With Boltzmann equation in the hybrid HSE06, we obtain for GaAlN2 [P3m1] (temperature: 300) a HSE06-BTE ⟨κl⟩ at room temperature of 189.63 W/(m·K), a lattice thermal conductivity along the least conductive direction at room temperature (BTE, HSE06) of 138.58 W/(m·K), a κL anisotropy (max/min) at room temperature from the HSE06 phonon BTE of 1.55, a mean relative phonon linewidth at room temperature (BTE, HSE06) of 0.30 % and a fractional contribution of the wave-like channel to κph at room temperature (BTE, HSE06 force constants) of 0.00 %.
Calculations on MgHg2Te3 [Imm2] (temperature: 300) with Boltzmann equation in the hybrid HSE06 yield a HSE06-BTE ⟨κl⟩ at room temperature of 1.22 W/(m·K), a lattice thermal conductivity along the least conductive direction at room temperature (BTE, HSE06) of 1.07 W/(m·K), a κL anisotropy (max/min) at room temperature from the HSE06 phonon BTE of 1.27, a mean relative phonon linewidth at room temperature (BTE, HSE06) of 4.93 % and a fractional contribution of the wave-like channel to κph at room temperature (BTE, HSE06 force constants) of 5.60 %.
Calculations on InOBr (indium oxybromide) [Pmmn] (temperature: 300) with Boltzmann equation in the hybrid HSE06+D3 yield a HSE06-BTE ⟨κl⟩ at room temperature of 5.12 W/(m·K), a lattice thermal conductivity along the least conductive direction at room temperature (BTE, HSE06) of 0.81 W/(m·K), a κL anisotropy (max/min) at room temperature from the HSE06 phonon BTE of 9.04, a mean relative phonon linewidth at room temperature (BTE, HSE06) of 2.54 % and a fractional contribution of the wave-like channel to κph at room temperature (BTE, HSE06 force constants) of 1.60 %.
Calculations on MgHfO3 [R-3] (temperature: 300) with Boltzmann equation in the hybrid HSE06 yield a HSE06-BTE ⟨κl⟩ at room temperature of 8.78 W/(m·K), a lattice thermal conductivity along the least conductive direction at room temperature (BTE, HSE06) of 8.77 W/(m·K), a κL anisotropy (max/min) at room temperature from the HSE06 phonon BTE of 1.00, a mean phonon Γ/ω (HSE06, 300 K) of 1.9 % and a fractional contribution of the wave-like channel to κph at room temperature (BTE, HSE06 force constants) of 3.74 %.
Calculations on GeAsS [P-1] (temperature: 300) with Boltzmann equation in the hybrid HSE06+D3 yield a HSE06-BTE ⟨κl⟩ at room temperature of 8.37 W/(m·K), a lattice thermal conductivity along the least conductive direction at room temperature (BTE, HSE06) of 2.31 W/(m·K), a κL anisotropy (max/min) at room temperature from the HSE06 phonon BTE of 6.97, a mean relative phonon linewidth at room temperature (BTE, HSE06) of 0.85 % and a fractional contribution of the wave-like channel to κph at room temperature (BTE, HSE06 force constants) of 0.54 %.
With Boltzmann equation in the hybrid HSE06, we obtain for GdAsTe [Pnma] (temperature: 300) (remark: without scattering by spins, k-mesh untested) a HSE06-BTE ⟨κl⟩ at room temperature of 5.21 W/(m·K), a lattice thermal conductivity along the least conductive direction at room temperature (BTE, HSE06) of 3.65 W/(m·K) and a κL anisotropy (max/min) at room temperature from the HSE06 phonon BTE of 1.98.
Calculations on K2PdC2 [P-3m1] (temperature: 300) with Boltzmann equation in the hybrid HSE06 yield a HSE06-BTE ⟨κl⟩ at room temperature of 5.63 W/(m·K), a lattice thermal conductivity along the least conductive direction at room temperature (BTE, HSE06) of 1.80 W/(m·K), a κL anisotropy (max/min) at room temperature from the HSE06 phonon BTE of 7.38, a mean relative phonon linewidth at room temperature (BTE, HSE06) of 3.60 % and a fractional contribution of the wave-like channel to κph at room temperature (BTE, HSE06 force constants) of 4.00 %.
With Boltzmann equation in the hybrid HSE06, we obtain for ScIn3S6 [R3] (temperature: 300) a HSE06-BTE ⟨κl⟩ at room temperature of 2.58 W/(m·K), a lattice thermal conductivity along the least conductive direction at room temperature (BTE, HSE06) of 2.43 W/(m·K), a κL anisotropy (max/min) at room temperature from the HSE06 phonon BTE of 1.18, a mean relative phonon linewidth at room temperature (BTE, HSE06) of 3.30 % and a fractional contribution of the wave-like channel to κph at room temperature (BTE, HSE06 force constants) of 10.00 %.
With Boltzmann equation in the hybrid HSE06, we obtain for Ca2LaAgF8 [I4/mmm] (temperature: 300) a HSE06-BTE ⟨κl⟩ at room temperature of 2.15 W/(m·K), a lattice thermal conductivity along the least conductive direction at room temperature (BTE, HSE06) of 2.13 W/(m·K), a κL anisotropy (max/min) at room temperature from the HSE06 phonon BTE of 1.01, a mean relative phonon linewidth at room temperature (BTE, HSE06) of 6.80 % and a fractional contribution of the wave-like channel to κph at room temperature (BTE, HSE06 force constants) of 24.00 %.
Calculations on Y3GaTe2 [C2/m] (temperature: 300) with Boltzmann equation in the hybrid HSE06 (remark: without scattering by electrons; metallic, and in good metals electrons carry most of the heat; the lattice part leaves out scattering by electrons, so may be too high) yield a HSE06-BTE ⟨κl⟩ at room temperature of 8.83 W/(m·K), a lowest principal lattice thermal conductivity κ_lat at room temperature with the HSE06 hybrid functional of 8.21 W/(m·K) and a κL,max/κL,min (HSE06, 300 K) of 1.14.
Calculations on Ba3Sn2O7 [I4/mmm] (temperature: 300) with Boltzmann equation in the hybrid HSE06 yield a HSE06-BTE ⟨κl⟩ at room temperature of 4.75 W/(m·K), a lattice thermal conductivity along the least conductive direction at room temperature (BTE, HSE06) of 2.93 W/(m·K), a κL anisotropy (max/min) at room temperature from the HSE06 phonon BTE of 1.93, a mean relative phonon linewidth at room temperature (BTE, HSE06) of 2.57 % and a fractional contribution of the wave-like channel to κph at room temperature (BTE, HSE06 force constants) of 6.48 %.
Experiment gives GdScO3 (Pnma) a thermal conductivity of 3.5 W/(m K) (350 K, 3-omega). Calculations on GdScO3 [Pnma] (temperature: 300) with Boltzmann equation in the hybrid HSE06 (remark: without scattering by spins) yield a HSE06-BTE ⟨κl⟩ at room temperature of 3.71 W/(m·K), a lattice thermal conductivity along the least conductive direction at room temperature (BTE, HSE06) of 3.43 W/(m·K) and a κL anisotropy (max/min) at room temperature from the HSE06 phonon BTE of 1.19.
With Boltzmann equation in the hybrid HSE06, we obtain for Ba2InTaO6 [Fm-3m] (temperature: 300) a HSE06-BTE ⟨κl⟩ at room temperature of 5.59 W/(m·K), a lattice thermal conductivity along the least conductive direction at room temperature (BTE, HSE06) of 5.59 W/(m·K), a κL anisotropy (max/min) at room temperature from the HSE06 phonon BTE of 1.00, a mean relative phonon linewidth at room temperature (BTE, HSE06) of 2.31 % and a fractional contribution of the wave-like channel to κph at room temperature (BTE, HSE06 force constants) of 6.88 %.
With Boltzmann equation in the hybrid HSE06, we obtain for PrAlO3 [R-3c] (temperature: 300) a HSE06-BTE ⟨κl⟩ at room temperature of 7.88 W/(m·K), a lattice thermal conductivity along the least conductive direction at room temperature (BTE, HSE06) of 6.85 W/(m·K), a κL anisotropy (max/min) at room temperature from the HSE06 phonon BTE of 1.45, a mean relative phonon linewidth at room temperature (BTE, HSE06) of 2.35 % and a fractional contribution of the wave-like channel to κph at room temperature (BTE, HSE06 force constants) of 7.75 %.
Calculations on Tl2Hg5Te8 [I-4m2] (temperature: 300) with Boltzmann equation in the hybrid HSE06 (remark: k-mesh untested) yield a HSE06-BTE ⟨κl⟩ at room temperature of 0.692 W/(m·K), a lattice thermal conductivity along the least conductive direction at room temperature (BTE, HSE06) of 0.67 W/(m·K) and a κL anisotropy (max/min) at room temperature from the HSE06 phonon BTE of 1.04.
Calculations on Y2Te3 (yttrium sesquitelluride) [Fddd] (temperature: 300) with Boltzmann equation in the hybrid HSE06 yield a HSE06-BTE ⟨κl⟩ at room temperature of 2.50 W/(m·K), a lattice thermal conductivity along the least conductive direction at room temperature (BTE, HSE06) of 2.42 W/(m·K), a κL anisotropy (max/min) at room temperature from the HSE06 phonon BTE of 1.09, a mean relative phonon linewidth at room temperature (BTE, HSE06) of 1.15 % and a fractional contribution of the wave-like channel to κph at room temperature (BTE, HSE06 force constants) of 6.83 %.
With Boltzmann equation in the hybrid HSE06, we obtain for kesterite Ag2ZnGeS4 (temperature: 300) a HSE06-BTE ⟨κl⟩ at room temperature of 1.10 W/(m·K), a lattice thermal conductivity along the least conductive direction at room temperature (BTE, HSE06) of 1.03 W/(m·K), a κL anisotropy (max/min) at room temperature from the HSE06 phonon BTE of 1.11, a mean relative phonon linewidth at room temperature (BTE, HSE06) of 3.96 % and a fractional contribution of the wave-like channel to κph at room temperature (BTE, HSE06 force constants) of 10.29 %.
Calculations on β-Ca2SiO4 [P21/c] (temperature: 300) with Boltzmann equation in the hybrid HSE06 yield a HSE06-BTE ⟨κl⟩ at room temperature of 2.41 W/(m·K), a lattice thermal conductivity along the least conductive direction at room temperature (BTE, HSE06) of 2.16 W/(m·K), a κL anisotropy (max/min) at room temperature from the HSE06 phonon BTE of 1.30, a mean relative phonon linewidth at room temperature (BTE, HSE06) of 3.24 % and a fractional contribution of the wave-like channel to κph at room temperature (BTE, HSE06 force constants) of 28.97 %.
Calculations on brunogeierite (iron orthogermanate) (temperature: 300, grain: 1) with Boltzmann equation in the hybrid HSE06 (remark: without scattering by spins, k-mesh untested) yield a HSE06-BTE ⟨κl⟩ at room temperature of 11.50 W/(m·K), a lattice thermal conductivity along the least conductive direction at room temperature (BTE, HSE06) of 10.76 W/(m·K), a κL anisotropy (max/min) at room temperature from the HSE06 phonon BTE of 1.10 and a direction-averaged κL for 1 nm grains at room temperature from the HSE06 phonon BTE of 1.51 W/(m·K).
Experiment gives B6P (R-3m) a thermal conductivity of 0.38 W/(cm K) (rhombohedral). With Boltzmann equation in the hybrid HSE06, we obtain for B6P (boron subphosphide) [R-3m] (temperature: 300) a HSE06-BTE ⟨κl⟩ at room temperature of 221.27 W/(m·K), a lattice thermal conductivity along the least conductive direction at room temperature (BTE, HSE06) of 205.93 W/(m·K), a κL anisotropy (max/min) at room temperature from the HSE06 phonon BTE of 1.11, a mean relative phonon linewidth at room temperature (BTE, HSE06) of 0.13 % and a fractional contribution of the wave-like channel to κph at room temperature (BTE, HSE06 force constants) of 0.12 %.
With Boltzmann equation in the hybrid HSE06, we obtain for CdPo (cadmium polonide) [F-43m] (temperature: 300) a HSE06-BTE ⟨κl⟩ at room temperature of 4.06 W/(m·K), a lattice thermal conductivity along the least conductive direction at room temperature (BTE, HSE06) of 4.06 W/(m·K), a κL anisotropy (max/min) at room temperature from the HSE06 phonon BTE of 1.00, a mean relative phonon linewidth at room temperature (BTE, HSE06) of 2.60 % and a fractional contribution of the wave-like channel to κph at room temperature (BTE, HSE06 force constants) of 2.00 %.
Calculations on La2ReO5 [I4/m] (temperature: 300) with Boltzmann equation in the hybrid HSE06 yield a HSE06-BTE ⟨κl⟩ at room temperature of 5.35 W/(m·K), a lattice thermal conductivity along the least conductive direction at room temperature (BTE, HSE06) of 5.29 W/(m·K), a κL anisotropy (max/min) at room temperature from the HSE06 phonon BTE of 1.04, a mean relative phonon linewidth at room temperature (BTE, HSE06) of 2.96 % and a fractional contribution of the wave-like channel to κph at room temperature (BTE, HSE06 force constants) of 8.00 %.
Calculations on CaGaP [Cmcm] (temperature: 300, grain: 20) with Boltzmann equation in the hybrid HSE06 (remark: without scattering by electrons; metallic, and in good metals electrons carry most of the heat; the lattice part leaves out scattering by electrons, so may be too high) yield a HSE06-BTE ⟨κl⟩ at room temperature of 7.39 W/(m·K), a lattice thermal conductivity along the least conductive direction at room temperature (BTE, HSE06) of 5.17 W/(m·K), a κL anisotropy (max/min) at room temperature from the HSE06 phonon BTE of 1.68 and a HSE06 mean lattice thermal conductivity κ_lat at room temperature including boundary scattering in 20 nm grains of 3.1 W/(m·K).
Calculations on CuIn2AsS2 [I-4m2] (temperature: 300) with Boltzmann equation in the hybrid HSE06 yield a HSE06-BTE ⟨κl⟩ at room temperature of 6.50 W/(m·K), a lattice thermal conductivity along the least conductive direction at room temperature (BTE, HSE06) of 5.72 W/(m·K), a κL anisotropy (max/min) at room temperature from the HSE06 phonon BTE of 1.20 and a mean relative phonon linewidth at room temperature (BTE, HSE06) of 2.90 %.
Calculations on Zn4Ta2O9 [P-3c1] (temperature: 300) with Boltzmann equation in the hybrid HSE06 yield a HSE06-BTE ⟨κl⟩ at room temperature of 2.77 W/(m·K), a lattice thermal conductivity along the least conductive direction at room temperature (BTE, HSE06) of 2.68 W/(m·K), a κL anisotropy (max/min) at room temperature from the HSE06 phonon BTE of 1.10, a mean relative phonon linewidth at room temperature (BTE, HSE06) of 4.75 % and a fractional contribution of the wave-like channel to κph at room temperature (BTE, HSE06 force constants) of 24.51 %.
With Boltzmann equation in the hybrid HSE06, we obtain for Cu2MoO5 [C2/m] (temperature: 300) (remark: without scattering by spins) a HSE06-BTE ⟨κl⟩ at room temperature of 1.59 W/(m·K), a lattice thermal conductivity along the least conductive direction at room temperature (BTE, HSE06) of 0.87 W/(m·K) and a κL anisotropy (max/min) at room temperature from the HSE06 phonon BTE of 3.14.
In experiments on Cu2O (Pn-3m), the thermal conductivity is 5.58 W/(m K) (cuprite, 299 K). With Boltzmann equation in the hybrid HSE06, we obtain for Cu2O (copper(I) oxide) [Pn-3m] (temperature: 300) a HSE06-BTE ⟨κl⟩ at room temperature of 8.06 W/(m·K), a lattice thermal conductivity along the least conductive direction at room temperature (BTE, HSE06) of 8.06 W/(m·K), a κL anisotropy (max/min) at room temperature from the HSE06 phonon BTE of 1.00, a mean relative phonon linewidth at room temperature (BTE, HSE06) of 1.24 % and a fractional contribution of the wave-like channel to κph at room temperature (BTE, HSE06 force constants) of 1.98 %.
With Boltzmann equation in the hybrid HSE06, we obtain for CaMo2O4 [Fd-3m] (temperature: 300) (remark: without scattering by spins) a HSE06-BTE ⟨κl⟩ at room temperature of 1.28 W/(m·K), a lattice thermal conductivity along the least conductive direction at room temperature (BTE, HSE06) of 1.08 W/(m·K) and a κL anisotropy (max/min) at room temperature from the HSE06 phonon BTE of 1.55.
Calculations on Cd3InAlO6 [R3m] (temperature: 300) with Boltzmann equation in the hybrid HSE06 yield a HSE06-BTE ⟨κl⟩ at room temperature of 7.57 W/(m·K), a lattice thermal conductivity along the least conductive direction at room temperature (BTE, HSE06) of 3.34 W/(m·K), a κL anisotropy (max/min) at room temperature from the HSE06 phonon BTE of 2.90, a mean relative phonon linewidth at room temperature (BTE, HSE06) of 2.30 % and a fractional contribution of the wave-like channel to κph at room temperature (BTE, HSE06 force constants) of 3.25 %.
Calculations on Ag2GaAlTe4 [I-4] (temperature: 300) with Boltzmann equation in the hybrid HSE06 yield a HSE06-BTE ⟨κl⟩ at room temperature of 2.00 W/(m·K), a lattice thermal conductivity along the least conductive direction at room temperature (BTE, HSE06) of 1.95 W/(m·K), a κL anisotropy (max/min) at room temperature from the HSE06 phonon BTE of 1.04 and a mean relative phonon linewidth at room temperature (BTE, HSE06) of 2.36 %.
With Boltzmann equation in the hybrid HSE06, we obtain for CaSc4Si3O13 [P63] (temperature: 300) a HSE06-BTE ⟨κl⟩ at room temperature of 3.54 W/(m·K), a lattice thermal conductivity along the least conductive direction at room temperature (BTE, HSE06) of 2.92 W/(m·K), a κL anisotropy (max/min) at room temperature from the HSE06 phonon BTE of 1.63, a mean relative phonon linewidth at room temperature (BTE, HSE06) of 2.14 % and a fractional contribution of the wave-like channel to κph at room temperature (BTE, HSE06 force constants) of 25.18 %.
With Boltzmann equation in the hybrid HSE06, we obtain for LuInO3 [P63cm] (temperature: 300) a HSE06-BTE ⟨κl⟩ at room temperature of 8.80 W/(m·K), a lattice thermal conductivity along the least conductive direction at room temperature (BTE, HSE06) of 8.39 W/(m·K), a κL anisotropy (max/min) at room temperature from the HSE06 phonon BTE of 1.15, a mean relative phonon linewidth at room temperature (BTE, HSE06) of 2.25 % and a fractional contribution of the wave-like channel to κph at room temperature (BTE, HSE06 force constants) of 5.51 %.